Simulation summary

## Hf2Si3C5 (Cm, No. 8), tantalum replacing hafnium (TaHf) (site 1 of 2), 1 in every 6 substituted
DFT (r2SCAN) results
remark: doubtful
lattice constant c: 13.69 Å

## tetragonal WO3 (P4/ncc)
DFT (r2SCAN) results
remark: doubtful
lattice constant c: 7.908 Å
experiment: a = 5.288, c = 7.863 Å (diffraction)

## BiPbP12 (P-1, No. 2)
DFT (PBEsol) results
remark: doubtful
lattice constant c: 7.068 Å

## 3R-WS2 (R3m), Sb substituting for S (site 1 of 2), 12.5% Sb
PBE+D3(BJ) results
remark: doubtful
lattice constant c: 18.21 Å

## calcite LuBO3 (R-3c, No. 167), chlorine replacing oxygen (ClO), 16.7% Cl doping
DFT (PBEsol) results
lattice constant c: 16.86 Å
mean distance from the doped site to its nearest neighbour: 2.256 Å
change in volume per atom: 10.49 %

## Si3GeO8 (R-3, No. 148), antimony replacing silicon (SbSi), 1 in every 6 substituted
DFT (PBEsol) results
lattice constant c: 7.988 Å
mean distance from the doped site to its 6 nearest neighbours: 2.100 Å
change in volume per atom: 7.723 %

## hcp Cu, zinc substitutional (ZnCu), biaxial ε∥ = -1.2% on (0001), 6.25% Zn
DFT (PBEsol) results
remark: doubtful: differences from other cells or methods may come from unequal k-meshes, smearings or other settings
lattice constant c: 4.194 Å
mean distance from the doped site to its 12 nearest neighbours: 2.532 Å
change in volume per atom: 0.596 %

## Cs2Na2PBr (P4mm, No. 99), lead replacing sodium (PbNa), 12.5% Pb doping
DFT (PBE) results
lattice constant c: 8.986 Å
mean distance from the doped site to its 2 nearest neighbours: 2.758 Å
change in volume per atom: 3.479 %

## WMoO6 (P4mm), Ta substituting for W, 1 in 4
DFT (r2SCAN) results
remark: doubtful
lattice constant c: 4.009 Å

## ZrTi3O8 (Pm), Ta substituting for Ti (site 3 of 3), 1 in 6
DFT (r2SCAN) results
remark: doubtful
lattice constant c: 9.124 Å

## GeSi2C2Sn (P3m1, No. 156), nitrogen replacing carbon (NC) (next to 3 Si and 1 Sn), 1 in every 8 substituted
DFT (r2SCAN) results
lattice constant c: 8.703 Å
mean distance from the doped site to its 4 nearest neighbours: 2.166 Å
change in volume per atom: 0.756 %

## SnWO5 (Pmma, No. 51), hydrogen replacing oxygen (HO) (site 1 of 5), 10% H doping
rev-vdW-DF2 results
remark: doubtful
lattice constant c: 15.15 Å
change in volume per atom: 2.798 %